Calculated properties

BLYP predicts that CuMnO2 in C2/m has an elastic modulus C$_{33}$ of 299 GPa, an elastic modulus C$_{44}$ of 32.5 GPa and an elastic modulus C$_{66}$ of 35.1 GPa.
rVV10 gives trippkeite CuAs$_{2}$O$_{4}$ an elastic modulus C$_{33}$ of 130 GPa, an elastic modulus C$_{44}$ of 4.7 GPa and an elastic modulus C$_{66}$ of 25.8 GPa.
vdW-DF2 gives CaSiN2 in Pbca a cell length a of 5.224 Å, a unit-cell parameter b of 10.392 Å and a length of lattice vector c of 14.973 Å. Experimentally, it has a = 5.123, b = 10.207, c = 14.823 Å (150 K, diffraction, on the paper's own axes).
DFT-LDA gives beta-FeB in Pnma a cell length a of 5.229 Å, a unit-cell parameter b of 2.930 Å and a length of lattice vector c of 3.919 Å. As measured, FeB (Pnma) has a = 5.51, b = 2.95, c = 4.06 Å (powder, room-temperature XRD, on the paper's own axes).
optB88-vdW gives UO in Fm$\bar{3}$m a spin moment per U atom of 1.64 μB.
MACE-MPA-0 (a learned potential that was trained on PBE), at its own relaxed structure and not DFT's gives LaNi in Cmcm a ΔH$_{f}$ of -0.34 eV per atom. Experiment gives it a formation enthalpy of -49.6 kJ/mol (298 K, high temperature calorimetry).
vdW-DF2 gives 1T-PtS$_{2}$ a cell length a of 3.677 Å and a length of lattice vector c of 5.478 Å. Experimentally, PtS2 (P-3m1) has a = 3.543, c = 5.039 Å (Cd(OH)2 type, 293 K, X-ray powder diffraction).
r2SCAN+rVV10 with independent particles and HSE06's gap gives InBr in Cmcm (on the r2SCAN+rVV10 structure) (remark: at long wavelengths) an index of refraction of 2.72 and an optical anisotropy Δn of 0.316.
DFT-LDA predicts that BaCoF4 in Cmc21 has a spin moment per Co atom of 2.38 μB. In experiments on it, the ordered moment is 3.4 μB (for Co, 4.7 K).
RPBE gives cubic perovskite BaSnO$_{3}$ a ΔH$_{f}$ of -1.97 eV per atom.
AM05 predicts that SrFe$_{2}$As$_{2}$ in I4/mmm (remark: without LO-TO splitting) has a maximum zone-center phonon frequency (no LO-TO splitting) of 328 cm^-1. Experiment gives it a highest zone-centre phonon of 264 cm⁻¹ (tetragonal ThCr2Si2 type, 300 K, polarized Raman scattering).
HSEsol predicts that In4(P2S6)3 in P21/c has a calculated direct band gap of 2.61 eV.
HSEsol gives PtSe2 in P-3m1 a cell volume per atom of 21.2 Å³ per atom. As measured, it has a volume of 20.18 Å³/atom (diffraction).
r2SCAN+D4 predicts that orthorhombic BaI2 in Pnma has a calculated bandgap energy of 3.79 eV.
r2SCAN with independent particles and HSE06's gap, where absorption reaches 1 per μm gives Mg3Al2Si3O12 in Ia-3d (on the r2SCAN structure) a calculated optical bandgap of 7.71 eV. Measurements on it find a band gap of 8.7 eV (pyrope, 300 K, normal-incidence specular reflectance).
MS2 predicts that tetragonal perovskite BaTiO$_{3}$ has a cell volume per atom of 12.8 Å³ per atom. As measured, it has a volume of 12.81 Å³/atom (298 K, diffraction).
revTPSS predicts that NaInTe$_{2}$ in I4/mcm has a ΔH$_{f}$ of -0.62 eV per atom.
PBE+D3 predicts that LiNiPO$_{4}$ in Pnma (remark: D3 may have made this false) has a ΔH$_{f}$ of -1.90 eV per atom.
PBE+D3 predicts that KInSe$_{2}$ in C2/c (remark: it relaxed far from the starting structure) has a cell volume per atom of 31.1 Å³ per atom. In the lab, KInSe2 (C2/c) shows a volume of 31.17 Å³/atom (diffraction).
revPBE predicts that vacancy-ordered double perovskite Cs2TeBr6 in Fm-3m has a cell volume per atom of 46.5 Å³ per atom. Measurements on it find a volume of 35.85 Å³/atom (diffraction).
BEEF-vdW gives BeAl$_{2}$O$_{4}$ in Pnma a ΔH$_{f}$ of -2.96 eV per atom. Experiment gives it a formation enthalpy of -2301 kJ/mol (298 K, Kubaschewski's thermochemical tables).
B3LYP predicts that Mn15Si26 in I-42d has a spin moment per Mn atom of 2.77 μB.
rVV10 predicts that PdGa in P2$_{1}$3 has a cell volume per atom of 15.7 Å³ per atom. Experimentally, it has a volume of 14.68 Å³/atom (295 K, diffraction).
r2SCAN+D3 gives magnesite (MgCO$_{3}$) a cell length a of 4.625 Å and a length of lattice vector c of 14.864 Å. Experiment gives it a = 4.633, c = 15.016 Å (magnesite, synthetic).